B<sub>4</sub>N<sub>3</sub>P (Pm, No. 6) by DFT-HSE06 → calculated smallest direct gap 2.509 eV, hole mass (harmonic mean over directions) 0.302 m_e
tetragonal SiS<sub>2</sub> by HSE12s → calculated smallest direct gap 4.407 eV
ordered Sn<sub>0.125</sub>Si<sub>0.875</sub> (Amm2, No. 38) by HISS → calculated smallest direct gap 1.086 eV
AlBP<sub>2</sub> (P3m1, No. 156), at p = 10 GPa by LC-ωPBE → calculated smallest direct gap 7.277 eV
CsZnP (P6<sub>3</sub>/mmc, No. 194) by DFT-PBEsol → calculated smallest direct gap 0.789 eV
CaBr2 (Fm-3m) by DFT-HSE06 → calculated smallest direct gap 5.095 eV
chalcopyrite-type ZnSnP<sub>2</sub>, uniaxial strain ε = +1.5% along [110] by DFT-r2SCAN → calculated smallest direct gap 1.172 eV [expt.: unstrained ZnSnP2 (I-42d): band gap = 1.66 eV (298 K, direct)]
ordered Sc<sub>0.6</sub>Al<sub>0.4</sub>N (R-3m, No. 166), +2% (0001) biaxial strain by SCAN0 → calculated smallest direct gap 3.962 eV
GaAl<sub>2</sub>As<sub>3</sub> (Imm2, No. 44), at p = 3 GPa by DFT-HSE06 → calculated smallest direct gap 2.423 eV
C<sub>6</sub>N<sub>4</sub> (P2<sub>1</sub>/c, No. 14) by rVV10 → calculated smallest direct gap 2.037 eV
LiYS<sub>2</sub> (I4<sub>1</sub>/amd, No. 141), -0.8% (001) biaxial strain by mBEEF → calculated smallest direct gap 2.808 eV
CsCuS (Cmcm, No. 63) by DFT-HSE06 → calculated smallest direct gap 2.722 eV
layered LiCoO2 (R-3m) by SCAN0 → calculated smallest direct gap 5.928 eV
SrMg<sub>2</sub>N<sub>2</sub> (P-3m1, No. 164) by DFT-HSE06 → calculated smallest direct gap 2.925 eV
ordered Sr<sub>0.5</sub>Ca<sub>0.5</sub>I<sub>2</sub> (Cmmm, No. 65) by evGW@r2SCAN → calculated smallest direct gap 6.885 eV
La<sub>2</sub>SeF<sub>2</sub>Cl<sub>2</sub> (R-3m, No. 166), uniaxial strain ε = +2.4% along [1-100] by HSE06+D3(BJ) → calculated smallest direct gap 3.653 eV, energy relative to the unstrained cell 3.878 meV/atom, uniaxial stress, positive in tension 2.335 GPa
RbH<sub>2</sub>I (Pmmn, No. 59), lattice fixed to that of CsH<sub>2</sub>I by optB88-vdW → calculated smallest direct gap 4.272 eV
ordered Cd<sub>0.25</sub>Zn<sub>0.75</sub>Se (Pm, No. 6), lattice fixed to that of MgZn<sub>3</sub>Se<sub>4</sub> by evGW@r2SCAN → calculated smallest direct gap 2.626 eV [expt.: Cd0.25Zn0.75Se (alloy, F-43m): band gap = 2.46 eV (film, 15 K, photoluminescence)]
Cu<sub>2</sub>ZnSiS<sub>4</sub> (Pmn2<sub>1</sub>, No. 31), +1.5% biaxial (001) strain at constant perpendicular cell length by DFT-PBEsol → calculated smallest direct gap 1.210 eV [expt.: unstrained Cu2ZnSiS4 (wurtz-stannite, Pmn21): smallest direct gap = 3.39 eV (single crystal, E perpendicular to c, extrapolated to 0 K, piezoreflectance)]
CaAl2Si2-type BaCd<sub>2</sub>As<sub>2</sub> (P-3m1, No. 164), at p = 2 GPa by DFT-HSE06 → calculated smallest direct gap 1.084 eV [expt.: BaCd2As2 (P-3m1) at ambient pressure: band gap = 0.73 eV (powder, photoluminescence)]
Ge<sub>2</sub>Si (Imm2, No. 44) by DFT-HSE06 → calculated smallest direct gap 1.649 eV
KGaSSe (R3m, No. 160) by r2SCAN+D3(BJ) → calculated smallest direct gap 1.823 eV
Li2AgAsS4 (I-42m), +4.5% biaxial strain in the (100) plane by HSE03+SOC → calculated smallest direct gap 2.487 eV
AlIn<sub>3</sub>Si<sub>2</sub>S<sub>2</sub> (C2, No. 5) by DFT (LDA) → calculated smallest direct gap 0.724 eV